Simulation summary

At the r2SCAN level, monoclinic vanadium(II) oxide [C2/m, No. 12] shows a volume of 9.7 Å³ per atom. As measured, VO (Fm-3m) has a volume of 8.57 Å³/atom (diffraction).
According to r2SCAN linear response, mean field, monoclinic KNaCoO₃ [P2₁, No. 4] (transition: Néel) has a mean-field Néel temperature by linear response of 1087 K.
According to PBE, cubic Ba₂HgSn [Fm-3m, No. 225] has a theoretical least direct gap of 0.31 eV.
At the HSEsol level, orthorhombic Cs₂AgCl₄ [Cmce, No. 64] shows an energy of formation of -1.45 eV per atom.
At the r2SCAN level, rhombohedral AgBe₂(BO₃)F₂ [R32, No. 155] shows a net moment of 0.00 μB per atom.
At the PBE level, Ni4Pt5Al9 [P-3m1] shows a shear modulus of 37.2 GPa and a Young's modulus of 104 GPa.
According to r2SCAN, orthorhombic molybdenum iron boride [Pbam, No. 55] has a largest atomic moment of 2.59 μB, a magnetisation of 0.00 T, a size of the spin polarisation at Fermi level of 0.0 % and a lead of parallel spins over the best other order of -65 meV per magnetic atom.
At the PBE level, hexagonal ScBe₂ [P6/mmm, No. 191] shows an energy of formation of -0.04 eV per atom.
According to PBE, cubic ZrRhBi [F-43m, No. 216] has a net moment of 0.00 μB per atom.
According to r2SCAN+rVV10, rhombohedral Li₃Lu₂As₃ [R-3m, No. 166] has a net moment of 0.00 μB per atom.
According to an optimally tuned hybrid (PBE-based, with a spin-orbit correction), Cd3ZnS4 [P-43m] has a theoretical excess of the least direct gap over the band gap, by the optimally tuned hybrid of 0.00 eV.
At the PBE level, trigonal GdTa₃O₉ [P321, No. 150] shows an energy of formation of -2.97 eV per atom.
According to r2SCAN+rVV10, CdV2O6 [Cmce] has an energy of formation of -2.32 eV per atom.
According to r2SCAN+rVV10, rhombohedral CrTiO₃ [R32, No. 155] has a largest atomic moment of 2.24 μB, a magnetisation of 0.47 T and a size of the spin polarisation at Fermi level of 100 %.
At the r2SCAN+rVV10 level, monoclinic AgHgBr₃ [Cc, No. 9] shows a theoretical band gap of 1.67 eV.
According to r2SCAN, stannite-type copper cadmium tin selenide has a bulk modulus of 60 GPa.
According to PBE, cubic CsSrGaF₆ [F-43m, No. 216] has an energy of formation of -3.10 eV per atom.
At the r2SCAN level, LiMnAlAs2 [P-4m2] shows a density of 3.67 g/cm³ and a cohesive energy of 3.36 eV/atom.
According to r2SCAN+rVV10, CoSbSe2S [Pnma] has an energy of formation of -0.34 eV per atom.
At the r2SCAN level, orthorhombic LaAu [Pnma, No. 62] shows a net moment of 0.00 μB per atom.
At the r2SCAN+rVV10 level, tetragonal ThSeS [P4/nmm, No. 129] shows a density of 7.85 g/cm³ and a cohesive energy of 6.21 eV/atom.
At the r2SCAN level, Lu3AlO6 [R3] shows an electronic permittivity by r2SCAN of 3.90.
According to r2SCAN, monoclinic RbCuNi₂S₄ [C2/m, No. 12] has a volume of 23.3 Å³ per atom.
According to HSE06, trigonal AlAcTeO₆ [P312, No. 149] has a net moment of 0.00 μB per atom.
According to r2SCAN, orthorhombic calcium dicarbide [Cmcm, No. 63] has a density of 2.76 g/cm³, a cohesive energy of 5.85 eV/atom and a states at Fermi level of 0.19 per eV per atom. Experiment gives CaC2 (I4/mmm) a density of 2.22 g/cm³ (specific gravity).
At the DD-r2SCANH with spin-orbit coupling level, tetragonal strontium magnesium molybdenum oxide shows a theoretical band gap of 4.34 eV. When Sr2MgMoO6 (I4/m) is measured, the band gap is 2.7 eV (powder, diffuse reflectance).
At the PBE level, monoclinic GdMoB₃ [P2₁/m, No. 11] shows a density of 8.12 g/cm³, an energy above competing phases of -26 meV/atom, a cohesive energy of 6.33 eV/atom and a states at Fermi level of 0.30 per eV per atom.
According to r2SCAN+rVV10, trigonal HfVBr₆ [P-31m, No. 162] has a volume of 29.8 Å³ per atom.
At the r2SCAN level, tetragonal ReOsAl₃Si [P4/mmm, No. 123] shows a density of 9.83 g/cm³ and a cohesive energy of 5.74 eV/atom.
According to r2SCAN, orthorhombic trihafnium tetranitride [Pnma, No. 62] has a theoretical least direct gap of 1.37 eV. Measurements on Hf3N4 (I-43d) find a band gap of 1.8 eV (at an unstated temperature, by x-ray absorption and emission).
At the r2SCAN level, rhombohedral Ti₂RuOs₄Ge₃ [R-3m, No. 166] shows a volume of 14.0 Å³ per atom.
At the PBEsol level, HfZrNi6 [P63/mmc] shows a net moment of 0.00 μB per atom.